First-principles data

rhombohedral GaInSeTe (space group R3m) by HSE06@PBE → calculated band gap 0.86 eV
cubic Ni5Zr (space group F-43m) by r²SCAN+rVV10 → calculated band gap 0.00 eV [observed: band gap 0 eV (AuBe5 type, a metal, no gap)]
trigonal MoV2TaCN3 (space group P3m1) by BLYP → calculated band gap 0.00 eV
trigonal ScLa3O6 (space group P3m1) by DFT (PBE) → calculated band gap 3.42 eV
tetragonal K2PdF4 (potassium tetrafluoropalladate(II)) (space group P4/mmm) by HSE06@PBE → calculated band gap 3.28 eV
hexagonal SrLiP (space group P-62m), in the LiBaP lattice by HSE06@PBE → calculated band gap 2.21 eV
stannite SnCdAg2Se4 by DFT (PBEsol) → calculated band gap 0.00 eV
monoclinic SnSiGeAs4 (space group P2), (001) in-plane biaxial strain of -1.5% by HSE06 hybrid DFT → calculated band gap 0.27 eV
ilmenite-type cadmium metastannate, (11-20) in-plane biaxial strain of +4.5% by HSE06@PBE → calculated band gap 2.33 eV [observed: unstrained CdSnO3 (ilmenite, R-3): band gap 3.07 eV]
monoclinic Co2RhIr (space group Cm), uniaxial strain ∥ [010]: -2% by TPSS → calculated band gap 0.00 eV
monoclinic HfO2 (space group P21/c), -1% biaxial strain in the (010) plane by HSE06@PBE → calculated band gap 5.92 eV [observed: unstrained HfO2 (monoclinic, P21/c): band gap 5.8 eV]
hexagonal TiSiC2 (space group P6_3mc), (0001) in-plane biaxial strain of -2% by GW (G₀W₀@PBEsol) → calculated band gap 1.23 eV
monoclinic GaIn3N4 (space group Cm) by GW (G₀W₀@PBE) → calculated band gap 0.63 eV
hexagonal FeBC (space group P6_3mc), (11-20) in-plane biaxial strain of -1% by DFT (PBE) → calculated band gap 0.00 eV
SnSe (space group P63/mmc) by HSE06 hybrid DFT → calculated band gap 0.00 eV [observed: SnSe (orthorhombic GeS type, Pnma): band gap 0.9 eV]
triclinic Ag2PbP2O7 (silver lead diphosphate) (space group P-1), uniaxial strain ∥ [100]: -3% by HSE06@PBE → calculated band gap 3.71 eV